r2SCAN run on MnTi₃ in Pm3̄m (remark: doubtful) finished: volume per atom = 17.0 Å³/atom
TPSS run on HfSiO4 in P21 (remark: doubtful: it includes the strain energy of another functional's geometry) finished: enthalpy of formation = -3.08 eV atom⁻¹ [experimental value: HfSiO4 (I41/amd): formation enthalpy = -3.542 eV/atom (powder, 298 K, drop solution calorimetry)]
LAK run on MnBr2 in P-3m1 (remark: not the ground state) finished: highest spin moment of any atom = 4.522 μB [experimental value: ordered moment = 5 μB (trigonal, for Mn, 1.35 K)]
MACE-MPA-0 (machine-learned potential) run on Ga₄ScYN₆ in Cm, +1.2% equibiaxial strain in (001) finished: volume per atom = 13.1 Å³/atom
LDA run on TaHfC₂ in C2/m, C2/m atomic arrangement (remark: doubtful: it includes the strain energy of another functional's geometry) finished: enthalpy of formation = -0.87 eV atom⁻¹
PBEsol run on WCrO6 in P4cc, at 2.5 GPa (remark: doubtful) finished: volume per atom = 12.0 Å³/atom
HSEsol run on Ga4P2AsSb in Cm finished: calculated smallest direct gap = 0.769 eV
PBEsol run on K₃Cl₂I in P6̄m2, 4 GPa finished: average electron effective mass = 0.42 m₀
LDA run on Al₄TaZr in Imma, lattice fixed to that of TiTaAl₄ finished: density of states within about 0.4 eV of the Fermi energy = 0.410 states/eV per atom
PBEsol run on Sn₂NiCu₅ in Amm2, -2% equibiaxial strain in (010) (remark: doubtful) finished: E(ε) − E(0) = 4.870 meV atom⁻¹
PBE run on cubic perovskite CaMoO3 in Pm-3m, at 12 GPa finished: lattice parameter a = 3.883 Å, crystallographic density Dx = 5.220 g cm⁻³, average distance from each atom to its closest neighbor = 2.102 Å, minimum first-shell coordination distance d_min of Mo = 1.941 Å, longest Mo bond length in the first coordination shell = 1.941 Å, volume change = -5.491 % [experimental value: CaMoO3 (perovskite type, Pnma) at ambient pressure: density = 5.171 g/cm³ (X-ray cell volume)]
GFN1-xTB (tight binding) run on MoSSe in P6̄m2 (remark: doubtful: it relaxed to a cell whose proportions differ from the given one's by over 8%) finished: volume per atom = 19.0 Å³/atom